- tetragonal lithium peroxide [P4$_{2}$/mmc, No. 131]: WC computed band gap 0.00 eV [experiment: LiO (P63/mmc): optical gap = 3.0 eV (powder, 295 K, UV/Vis diffuse reflectance)]
- GeSi5 [Imm2], +3% uniaxial strain along [001]: sX-LDA computed band gap 0.59 eV
- monoclinic Ag$_{2}$ZnSiSSe$_{3}$ [Cm, No. 8], -2.4% biaxial strain in the (100) plane, other dimensions held: PBEsol computed band gap 0.65 eV
- tetragonal ZnZr$_{3}$Ti$_{2}$ [P4/mmm, No. 123], on the lattice of MgZr3Ti2: HSE06 computed band gap 0.00 eV
- trigonal Li$_{2}$SrSe$_{2}$ [P$\bar{3}$m1, No. 164]: RS-DDH computed band gap 4.38 eV
- orthorhombic Cu$_{2}$SiS$_{3}$ [Cmc2$_{1}$, No. 36], -1% biaxial strain in the (001) plane: PBE0-1/3 computed band gap 3.82 eV [experiment: unstrained Cu2SiS3 (Cc): band gap = 2.56 eV (powder)]
- Zn2Al2Se5 [P-3m1]: TM computed band gap 0.60 eV
- trigonal ordered W$_{0.5}$Mo$_{0.5}$Se$_{1.5}$Te$_{0.5}$ [P3m1, No. 156]: HISS computed band gap 0.91 eV
- cubic Sn$_{3}$TaC [Pm$\bar{3}$m, No. 221]: LDA+SOC computed band gap 0.00 eV
- Ta3VN2 [P3m1]: HSE06 computed band gap 0.00 eV
- hexagonal NaTlS$_{2}$ [P$\bar{6}$m2, No. 187]: SCAN+rVV10 computed band gap 1.26 eV
- trigonal Mg$_{2}$Pd$_{3}$Sb [P$\bar{3}$m1, No. 164], -1.2% biaxial strain in the (0001) plane: r²SCAN computed band gap 0.00 eV
- monoclinic Na$_{2}$LaBiSe$_{3}$S [Pm, No. 6]: HSE06 computed band gap 2.17 eV
- orthorhombic Ni$_{2}$Ta$_{4}$S$_{7}$O$_{5}$ [Amm2, No. 38]: PBEsol computed band gap 0.00 eV
- α-ThSi2-type lanthanum disilicide [I4$_{1}$/amd, No. 141]: r²SCAN computed band gap 0.00 eV [experiment: band gap = 0 eV (a metal, no gap)]
- rhombohedral GeSi$_{6}$C [R3m, No. 160], at 5 GPa: LDA computed band gap 0.00 eV